In the lab, Mg2GeO4 (Pnma) shows a bulk modulus of 120 GPa (Brillouin spectroscopy). At the rigid-ion Morse (force field) level, Mg2GeO4 (C2/m) shows a bulk modulus of 144 GPa.
At the MACE-MPA-0 (machine-learned potential) level, O1 Pb5 Se5 (C2/m, #12) shows a bulk modulus of 28 GPa.
According to EAM (force field), Ag1 Au3 (I4/mmm, #139) has a bulk modulus of 156 GPa.
According to SevenNet-l3i5 (machine-learned potential), Co4Pd3Ni (Immm) has a bulk modulus of 189 GPa.
According to SevenNet-l3i5 (machine-learned potential), Ca6 S1 Se3 Te2 (C2/m, #12) has a bulk modulus of 44 GPa.
At the PET-OMat-S (machine-learned potential) level, Co1 Cu6 Pt1 (P6̄m2, #187) (lattice fixed to that of CoPtNi₆) shows a bulk modulus of 220 GPa.
According to hybrid DFT (HSE06), MgTiCl6 (R-3) has a bulk modulus of 23 GPa.
According to r2SCAN+D3(BJ), Mg1 Sc2 Te4 (R3̄m, #166) has a bulk modulus of 33 GPa.
At the PET-OMat-S (machine-learned potential) level, Au5 Fe3 (Cmmm, #65) shows a bulk modulus of 129 GPa.
At the DFT-PBEsol level, Li2 Si1 Te4 Zn1 (I4̄, #82) shows a bulk modulus of 31 GPa.
According to hybrid DFT (HSE06), BaPtPb3 (I4mm) has a bulk modulus of 54 GPa.
According to SevenNet-l3i5 (machine-learned potential), Al4 C6 Ti3 (R3̄m, #166) has a bulk modulus of 195 GPa.